MVS predicts that LaLu4AgS8 (space group R3m) has a mean electron effective mass of 0.57 electron masses.
PET-OMat-S (machine-learned potential) gives rutile-type SiO₂ an energy relative to the P3121 structure of 185.7 meV/atom.
HSE06 hybrid DFT predicts that Cd₇Sn (space group Fm3̄m) has a density of states within about 0.2 eV of the Fermi level of 0.289 states/eV per atom, an elastic constant C11 of 70.05 GPa, an elastic constant C12 of 35.39 GPa and an elastic constant C44 of -9.77 GPa.
GAM gives Be₂GeTiP₄ (space group I4̄) (keeping the Be₂GeSiP₄ lattice) a calculated smallest direct gap of 1.196 eV.
PET-MAD-S 1.6 (machine-learned potential) gives Na₂BeGeSe₄ (space group I4̄) an elastic constant C11 of 72.38 GPa, an elastic constant C12 of 23.73 GPa, an elastic constant C13 of 27.64 GPa, an elastic constant C33 of 30.66 GPa and an elastic constant C44 of 22.91 GPa.
WC gives ordered Sc₀.₅Al₀.₅N (space group P4̄m2) (P = 2 GPa) a volume of 12.2 Å³ per atom.
DFT (PBEsol) predicts that BaCu2SiS4 (space group I-42m) (remark: without LO-TO splitting) has a highest zone-center phonon frequency of 511 cm⁻¹.
optB88-vdW predicts that MoO2 (space group R3m) has a volume of 11.4 Å³ per atom. In experiments on MoO2 (P21/c), the volume is 10.83 Å³/atom (diffraction).
DFT (PBEsol) gives IrRhCdAl (space group F4̄3m) a lowest optical phonon at the zone centre (negative if imaginary) of 155.2 cm⁻¹.
HSE06 hybrid DFT predicts that YRhPO (space group P4/nmm) has a calculated band gap of 0.00 eV.
SCAN+rVV10 predicts that Fe₆Al₃VSi₂ (space group Cmmm) (uniaxially strained by +0.8% along [001]) has a density of states within about 0.4 eV of the Fermi level of 0.675 states/eV per atom.
DFT (PBEsol) predicts that GdScO₂ (space group R3̄m) (P = 4 GPa) has a largest spin moment on one atom of 6.838 μB.
LAK gives Ta₂VGeSi₅ (space group C2) a density of states within about 0.2 eV of the Fermi level of 0.372 states/eV per atom.
DFT (PBEsol) gives SrB2PtO6 (space group R-3) (remark: without LO-TO splitting) a highest zone-center phonon frequency of 1263 cm⁻¹.
DFT (PBEsol) gives KB₂SbO₆ (space group R3̄) an elastic constant C33 of 56.21 GPa, an elastic constant C44 of 19.60 GPa, a Poisson's ratio (Hill average) of 0.252, a longitudinal speed of sound in a polycrystal of 5.447 km/s, a transverse speed of sound in a polycrystal of 3.139 km/s and an elastic Debye temperature of 445.6 K.
HISS gives Hf₂WSi₆ (space group C222) a density of states within about 0.2 eV of the Fermi level of 0.173 states/eV per atom.